Computed values

Ag2ZnSiO4 [I-4, #82] by HSE -> computed min. direct gap 2.523 eV
Rb2KAs [P63/mmc] by HSE -> computed min. direct gap 0.580 eV
Sc2InAlN4 [P4mm, #99], (1 1 0) facet, 6.7 Å film by HSE -> computed min. direct gap 2.490 eV
powellite (calcium molybdate), (1 0 1) facet, 4.7 Å film by AM05 -> computed min. direct gap 4.470 eV; vs measured: bulk CaMoO4 (I41/a): band gap = 3.87 eV (powder, optical band gap)